Computed values

Compound  Space group  Case  experiment  Theory  Remark  Result
O4Sr2Zr  Pbam  biaxial ε∥ = +1%, (010) plane  -  DFT (PBE)  -  cell parameter a 6.150 Å; b-axis lattice constant 10.25 Å; c-axis length 3.438 Å; ρ 5.065 g/cm³; mean NN distance 2.241 Å; minimum first-shell distance around Sr 2.517 Å
Ca2SbSn  Amm2  -  -  PET-OMAD-S (machine-learned potential)  -  ΔEf -0.76 eV/atom
NiPtSn2  P-3m1  -  -  PET-OMat-S (machine-learned potential)  -  polycrystalline shear modulus in the Voigt-Reuss-Hill approximation 42.41 GPa; aggregate Young's modulus Y (VRH) 113.4 GPa; C11 152.7 GPa; C12 102.7 GPa; C13 82.23 GPa; C33 207.9 GPa
BC2Na2Tl  P-6m2  -  -  PET-MAD-S 1.6 (machine-learned potential)  without LO-TO splitting  highest phonon wavenumber at q = 0 (without LO–TO splitting) 784 cm-1
Au2C3I  R-3m  -  -  SevenNet-l3i5 (machine-learned potential)  -  lowest optical-branch frequency at the BZ center (negative for an imaginary mode) 77.87 cm-1
FeCoNi2  Pmm2  -3% biaxial strain in the (001) plane  -  DFT (PBEsol)  -  cell parameter a 3.377 Å; b-axis lattice constant 3.386 Å; c-axis length 7.200 Å; ρ 9.364 g/cm³; mean NN distance 2.391 Å; minimum first-shell distance around Co 2.391 Å
Ba2O6ScTa  P4/mmm  -  -  SevenNet-l3i5 (machine-learned potential)  -  mean atomic volume 14.5 Å³/atom
yttrium niobate (YNbO4)  P-4m2  at p = 12 GPa  -  DFT (PBEsol)  -  hole effective mass (harmonic mean over directions) 1.294 m0
rock-salt NaCl  Fm-3m  at 1 GPa  NaCl (NaCl structure, Fm-3m) at ambient pressure: band gap 8.5 eV (approximate value)  DFT-LDA  -  calculated energy band gap 4.94 eV
18R-zinc sulphide  R3m  +0.5% strain applied along the [0001] axis  unstrained ZnS (16-layer polytype, P63mc): volume 19.78 Å³/atom (diffraction)  DFT (PBEsol)  -  mean atomic volume 19.3 Å³/atom
AlGa2InO6  Cm  biaxial ε∥ = -0.8%, (001) plane  -  DFT (PBE)  -  cell parameter a 12.42 Å; b-axis lattice constant 3.105 Å; c-axis length 6.111 Å; ρ 5.473 g/cm³; mean NN distance 1.895 Å; minimum first-shell distance around Al 1.831 Å
InN3ScY  Imm2  -  -  SevenNet-0 (machine-learned potential)  -  E − E(C2/m order, 57% unlike pairs) -1.139 meV atom⁻¹
Ti3Nb  Pm-3m  -  -  rev-vdW-DF2  -  electronic density of states near the Fermi level (within about 0.2 eV) 1.580 states/eV per atom; ⟨vF⟩ 3.477 10⁵ m/s
wurtzite boron phosphide  -  +3% strain along [11-20], no Poisson relaxation  unstrained BP (zinc blende, F-43m): highest zone-centre phonon 794 cm⁻¹ (300 K, Raman scattering)  MACE-MPA-0 (machine-learned potential)  without LO-TO splitting  highest phonon wavenumber at q = 0 (without LO–TO splitting) 498 cm-1
MnNi2Zn  Pmmm  -  -  DFT (PBE)  -  distance from manganese to the furthest atom in its first coordination sphere 3.191 Å
C4PbSi3  Cm  -  -  DFT (PBEsol)  -  hole effective mass (harmonic mean over directions) 0.611 m0
I-AuBr  I41/amd  -  -  PBE+D3(BJ)  -  lowest optical-branch frequency at the BZ center (negative for an imaginary mode) 14.35 cm-1
titanium dioxide (TiO2)  P42/mnm  fixed GeO2 cell  unstrained TiO2 (rutile, P42/mnm): smallest direct gap 3.2 eV  GW (G0W0 from PBE)  -  calculated smallest direct gap 3.374 eV
MgNi2O4  Fd-3m  -  -  DFT (PBEsol)  -  electronic density of states near the Fermi level (within about 0.4 eV) 0.527 states/eV per atom; spin polarization near the Fermi level 87.87 %; maximum site-projected spin moment 0.767 μ_B
La2MnO6Ru  Fm-3m  -  -  PBE+U  -  electronic density of states near the Fermi level (within about 0.2 eV) 0.422 states/eV per atom; spin polarization near the Fermi level -21.85 %; maximum site-projected spin moment 3.506 μ_B
TiSi2O6  C222  -  -  MACE-MPA-0 (machine-learned potential)  -  ΔEf -3.03 eV/atom
CoPt  P63/mmc  -  -  EAM (force field)  -  C44 60.45 GPa; Poisson's ratio (Voigt–Reuss–Hill average) 0.371; polycrystalline P-wave velocity 4.430 km s⁻¹; polycrystalline transverse sound velocity 2.009 km s⁻¹; elastic Debye temperature θD 287.7 K
HfNb3O8  Immm  -  -  MACE-MPA-0 (machine-learned potential)  -  mean atomic volume 12.4 Å³/atom
trimolybdenum phosphide (Mo3P)  I-42m  biaxial ε∥ = -2.4%, (001) plane  unstrained Mo3P (I-42m): band gap 0 eV (a metal, no gap)  r2SCAN meta-GGA  -  calculated energy band gap 0.00 eV